- Hf5Co3 [No. 123]: PBEsol volume 16.6 Å³ per atom
- Be2Zn3Se4Te [R3m]: r2SCAN+D4 volume 21.4 Å³ per atom
- CdBr3 [No. 5]: WC volume 35.1 Å³ per atom
- YScAg2S4 [No. 35]: LDA volume 19.1 Å³ per atom
- 2H-WTe2, (0001) plane strained biaxially by +2.4%: rVV10 volume 27.6 Å³ per atom
- Pt2SnPdSe8 [No. 2]: rev-vdW-DF2 volume 22.2 Å³ per atom
- Cd3S2Te [Cmc21]: r2SCAN-L volume 28.5 Å³ per atom
- chalcopyrite ZnGeP2 [No. 122]: PET-OMAD-S (machine-learned potential) volume 19.7 Å³ per atom [experimental value: volume = 20.05 Å³/atom (diffraction)]
- MgLaZn [No. 189]: PET-OMat-S (machine-learned potential) volume 25.6 Å³ per atom
- MoAl2Cu [No. 47]: HISS volume 14.1 Å³ per atom
- IrPt3Rh4 [No. 166], 1.5 GPa: r2SCAN+SOC volume 14.3 Å³ per atom
- MgTaCo2 [No. 123]: HISS (remark: doubtful) volume 15.3 Å³ per atom